## CaZn2BiSb (No. 47)
PET-OMAD-S (machine-learned potential) results
E_f: 0.0 eV/atom

## goethite (HFeO2) (No. 62)
PBE results
electron band mass: 2.51 mₑ

## AlB3N3P (No. 44), 1.5 GPa
HSE06@PBE results
calculated VBM–CBM gap: 1.8 eV

## Ge3N4 (P31c), +3% biaxial strain in the (11-20) plane, other dimensions held
PBEsol results
avg. NN distance rNN: 1.866 Å
minimum first-shell distance around N: 1.859 Å
distance from nitrogen to the furthest atom in its first coordination sphere: 1.892 Å

## InGaSb2 (P3m1), +1% uniaxial strain along [1-100]
PBE results
volume: 33 A^3/atom

## rock-salt InN
PBEsol results
Hill shear modulus: 104.9 GPa
VRH-averaged elastic modulus E: 263.3 GPa
elastic modulus C11: 287.9 GPa
elastic modulus C12: 124.8 GPa
elastic modulus C44: 124.1 GPa
Hill-averaged Poisson ratio: 0.255

## Co (Im-3m)
LDA results
magnetic moment per atom: 1.7 Bohr magnetons per atom
observed: saturation moment per atom 1.41 μB (bcc)

## PbSb (No. 225)
WC results
remark: without LO-TO splitting
ω_max(Γ): 82 cm⁻¹

## Mo5B6 (No. 65)
PBEsol results
E_f: -0.5 eV/atom

## HfTi2Ni2Si3 (No. 6), biaxially strained by +3% in the (001) plane
PET-OMat-S (machine-learned potential) results
volume: 15 A^3/atom

## beta-Ga2O3, uniaxial strain ∥ [100]: +3%
GFN1-xTB (tight binding) results
volume: 11 A^3/atom
observed: unstrained Ga2O3 (C2/m): volume 10.44 Å³/atom (273 K, diffraction)

## CuMnAs (Pmm2), +1% biaxial strain in the (001) plane
PBE results
magnetic moment per atom: 1.0 Bohr magnetons per atom

## HfTaSi4 (No. 22), +2.4% [100]/[010] shear strain
PET-OMat-S (machine-learned potential) results
E_strain: 2.844 meV atom⁻¹
shearing stress (τ): 2.455 GPa

## Zr5C2N3 (No. 166)
PET-MAD-S 1.6 (machine-learned potential) results
wavenumber of the lowest-lying optical phonon at the Brillouin zone centre (negative if imaginary): 99.24 cm⁻¹

## MgZnO2 (No. 122), biaxially strained by +0.5% in the (100) plane
PBEsol results
remark: without LO-TO splitting
ω_max(Γ): 544 cm⁻¹

## LaSc3N4 (No. 65)
PBE results
volume: 13 A^3/atom

## Ga3AlO6 (Cm), -1.6% biaxial strain in the (100) plane
HSE06@PBE results
calculated smallest direct gap: 4.379 eV
observed: Al0.5Ga1.5O3 (alloy, monoclinic beta, C2/m): band gap 5.15 eV (film, XPS energy loss onset)

## SnHgSeTe, isolated sheet, biaxial strain ε∥ = +1.5%
LDA results
remark: doubtful
CBM depth below vacuum: 4.6 eV

## diamond cubic Si
r2SCAN results
Hill-averaged Poisson ratio: 0.210
HV (empirical estimate): 10.48 GPa
longitudinal sound velocity vl (polycrystalline): 9.035 km s⁻¹
speed of sound (shear waves, polycrystal): 5.472 km s⁻¹
Debye temperature (elastic): 662.0 K
observed: Poisson's ratio 0.22 (diamond, single crystal), Knoop hardness 1150 kgf/mm² (cubic, 298 K), longitudinal speed of sound 8433 m/s, or 8.433 km/s (diamond structure), transverse speed of sound 5.32 km/s (298 K, quasi-isotropic), Debye temperature 640 K

## HfZrTiN3 (No. 156), uniaxial strain ∥ [0001]: -1%
PBEsol results
volume: 11 A^3/atom

## Co6HfSiGe5 (P6mm)
PBE results
remark: doubtful: it includes the strain energy of another functional's geometry
E_f: -0.3 eV/atom

## CoNi2Si6 (I4/mmm)
SCAN results
calculated VBM–CBM gap: 0.0 eV

## WC-type VN, uniaxial strain ∥ [1-100]: +3%
SevenNet-l3i5 (machine-learned potential) results
remark: without LO-TO splitting
ω_max(Γ): 458 cm⁻¹

## MnAu (No. 221), lattice fixed to that of MnZn
PBEsol results
magnetic moment per atom: 1.8 Bohr magnetons per atom